Computed values

Formula; Symmetry; observed; Method; Net magnetic moment [μB/atom]
Mn6FeGe2 (manganese iron germanide); P42/mnm, tetragonal; -; r²SCAN; 0.00
BaHfN2 (barium hafnium nitride); P4/nmm, tetragonal; -; r²SCAN; 0.00
Cs3TlF6; P21/c; -; r²SCAN; 0.00
TiCoBe2 intermetallic; F-43m, cubic; -; r²SCAN; 0.00
Rb2KAuSe2 (rubidium potassium gold selenide); R3m, rhombohedral; -; r2SCAN+rVV10; 0.00
BaGa2F8; P4/mmm; -; r2SCAN+rVV10; 0.00
Fe4CoB2P; I4/mcm, tetragonal; Fe4CoB2P (alloy, tetragonal Cr5B3 type, I4/mcm): saturation moment per atom = 0.8387 μB (5 K, SQUID magnetometry); r²SCAN; 1.17
PtGeBr6; R-3; -; rev-vdW-DF2; 0.00